* C4H7BrINTe2 (Cc), at 6 GPa: r2SCAN volume 12.9 Å³ per atom
* CO2 (Pnma): HSE06+D3 (remark: doubtful: two programs disagree under rVV10) volume 15.3 Å³ per atom; vs experimental value: CO2 (Pa-3): volume 14.82 Å³/atom (150 K, diffraction)
* MgGe2 (I4/mmm): LDA volume 18.6 Å³ per atom
* CSe2 (P42/mnm), at 3 GPa: r²SCAN+D3(BJ) volume 24.0 Å³ per atom
* Sc6BC (P2/m), +1.6% biaxial strain in the (001) plane: r2SCAN volume 21.2 Å³ per atom
* Ga2AlN3 (Cm), Cm order with 39% unlike pairs: PBEsol volume 11.1 Å³ per atom
* WIrCu4 (F-43m): LDA volume 11.8 Å³ per atom
* NpPd2Si2 (I4/mmm), +3.6% biaxial strain in the (110) plane: CHGNet 0.3.0 (machine-learned potential) (remark: not the ground state) volume 17.6 Å³ per atom
* Gd8Hf2CuSb5 (I422): PBE+U volume 26.2 Å³ per atom
* Sc4Ni3In (R-3m): PBEsol volume 16.8 Å³ per atom
* Pt2Fe5Pd3 (P2/m): TM volume 13.4 Å³ per atom
* Mo2CuCo5 (Amm2): PBEsol volume 11.3 Å³ per atom
* La2Rh2PdSn3 (Amm2), +1% biaxial strain in the (001) plane: PBEsol volume 23.0 Å³ per atom
* InCr4NiSe8 (F-43m), +2.25% uniaxial strain along [001]: PBEsol (remark: doubtful) volume 20.3 Å³ per atom
* AgCuHgSnSe4 (Ama2): r2SCAN volume 26.5 Å³ per atom
* Sc2SbTe (R-3m): PBEsol volume 24.6 Å³ per atom
* IrSF (P3m1): PET-MAD-S 1.6+D3(BJ) (machine-learned potential) volume 15.6 Å³ per atom
* AlGaSSe2 (Pmm2): HSE06 volume 27.6 Å³ per atom
* Ti2W2SSe7 (P3m1): GFN1-xTB (tight binding) (remark: doubtful: it relaxed to a cell whose proportions differ from the given one's by over 8%) volume 18.5 Å³ per atom
* Ag3InAl2Se6 (I-42d): MACE-MPA-0 (machine-learned potential) volume 26.6 Å³ per atom
* Rb2ScRuO6 (Fm-3m): r2SCAN volume 13.2 Å³ per atom
* Hf3ZrSe8 (R-3m): rev-vdW-DF2 volume 25.7 Å³ per atom
* SrZn5Se6 (C2/m): PBEsol volume 20.6 Å³ per atom
* BaAl2ZrO6 (P4/mmm), at 20 GPa: PBEsol volume 9.6 Å³ per atom
* CaTiIrAl (P4/nmm): r2SCAN volume 17.3 Å³ per atom
* TiSi3O8 (P2/m), +0.5% biaxial strain in the (001) plane: r2SCAN volume 8.5 Å³ per atom
* Hf2Cu2PbSiAs2 (P-4m2): HISS volume 17.2 Å³ per atom
* Sn9Ge3Si8 (C2), +1% uniaxial strain along [001]: BEEF-vdW volume 28.1 Å³ per atom
* KTe3 (C2/m): r2SCAN volume 43.3 Å³ per atom
* In4GaSb5 (I-4): CHGNet 0.3.0+D3(BJ) (machine-learned potential) volume 33.8 Å³ per atom
* LiIn5S4Se4 (P-42m), -1% uniaxial strain along [110]: r2SCAN volume 26.8 Å³ per atom
* Cu2Al5 (R-3m), -0.8% biaxial strain in the (0001) plane: r2SCAN volume 14.3 Å³ per atom